Computed values

crystal; space group; case; measured; functional; remark; result
Ti2SnC MAX phase; P63/mmc; -; shear modulus = 83.9 GPa, Young's modulus = 207.4 GPa, Poisson's ratio = 0.24; revPBE+D3; -; "isotropic shear modulus 110 GPa; isotropic Young's modulus 268 GPa; isotropic Poisson's ratio 0.213; elastic constant C11 293 GPa; elastic constant C12 83.9 GPa; elastic constant C13 87.4 GPa"
triclinic FeGe(OH)6; P1, #1; -; -; HSE06+D3; D3 may have made this false; net magnetic moment 0.14 μB/atom
CsSCN; Pnma; -; bulk modulus = 13.2 GPa (adiabatic); revPBE+D3, Reuss's bound, as under hydrostatic pressure; -; bulk modulus 10 GPa
NiTa2O6; P42/mnm; -; volume = 11.33 Å³/atom (diffraction); DFT (r2SCAN); -; volume 11.3 Å³/atom
rhombohedral Na3Sn2ClF6; R-3c, #167; -; -; DFT (PBEsol); -; volume 16.9 Å³/atom
orthorhombic BaEr2ZnO5; Pnma, #62; -; -; revPBE; of the electrons alone, at long wavelengths; "refractive index 2.12; birefringence 0.0210"
HgCl2; Pnma; on the r2SCAN+rVV10 structure; band gap = 4.4 eV; G0W0@HSE06; -; theoretical band gap 5.52 eV
orthorhombic Eu3In2P4; Pnnm, #58; -; -; LAK; -; net magnetic moment 2.33 μB/atom